Calculated properties

- monoclinic Pd6Se7Cl (Pm, monoclinic), close pair: r2SCAN lattice constant a 7.432 Å, lattice constant b 7.465 Å, lattice constant c 10.59 Å, shortest distance between the two Cl atoms 3.522 Å
- tetragonal Y5Zn2Bi (I4/mcm, tetragonal): r2SCAN lattice constant a 8.143 Å, lattice constant c 12.95 Å
- Hf5Ge3 (P63/mcm), Ru substituting for Hf (15-fold site), 1 in 20: r2SCAN lattice constant a 7.943 Å, lattice constant c 5.523 Å, mean distance from the doped site to its 15 nearest neighbours 3.173 Å, change in volume per atom -1.113 %
- BaRh4O8 (R-3m), Se substituting for O (site 1 of 2), 1 in 16: r2SCAN lattice constant a 6.159 Å, lattice constant c 18.23 Å, mean distance from the doped site to its 3 nearest neighbours 2.450 Å, change in volume per atom 0.613 %
- CsClF2 (R-3m): r2SCAN lattice constant a 5.012 Å, lattice constant c 16.39 Å
- TiNiGe (Pnma): r2SCAN lattice constant a 6.232 Å, lattice constant b 3.725 Å, lattice constant c 7.097 Å, density 7.225 g/cm³, mean distance to the nearest neighbour 2.437 Å, shortest distance between two atoms 2.353 Å [experimental value: a = 6.244, b = 3.747, c = 7.147 Å (powder, experimental cell quoted from ICSD 53862, on the paper's own axes), density 7.11 g/cm³ (NiTiSi type, 293 K, X-ray density, X-ray diffraction)]
- Ge (P43212), Zn substituting for Ge (site 1 of 2), 1 in 48: r2SCAN lattice constant a 5.962 Å, lattice constant c 7.092 Å, mean distance from the doped site to its 4 nearest neighbours 2.499 Å, change in volume per atom 0.137 %
- monoclinic SnGe5 (P21/m, monoclinic): r2SCAN lattice constant a 7.157 Å, lattice constant b 4.121 Å, lattice constant c 10.09 Å, density 5.379 g/cm³, mean distance to the nearest neighbour 2.487 Å, β of the conventional cell 90.12 °
- W2Mo4C5Si (P3m1), V substituting for W (6-fold site), 16.7% V: r2SCAN lattice constant a 2.921 Å, lattice constant c 17.86 Å, mean distance from the doped site to its 6 nearest neighbours 2.186 Å, change in volume per atom -0.628 %
- Ni5Si (P-62m), Mn substituting for Ni (next to 9 Ni and 3 Si), 1 in 30: PBEsol lattice constant a 4.252 Å, lattice constant c 3.988 Å, mean distance from the doped site to its 12 nearest neighbours 2.460 Å, change in volume per atom 0.597 %
- tetragonal V8Al (I4/mmm, tetragonal): r2SCAN lattice constant a 8.959 Å, lattice constant c 3.042 Å, density 5.910 g/cm³, mean distance to the nearest neighbour 2.545 Å, shortest distance between two atoms 2.481 Å
- LiNbWO6 (P-421m): PBEsol lattice constant a 4.685 Å, lattice constant c 9.264 Å, density 6.200 g/cm³, mean distance to the nearest neighbour 1.891 Å, shortest distance between two atoms 1.763 Å [experimental value: a = 4.682, c = 9.275 Å (diffraction)]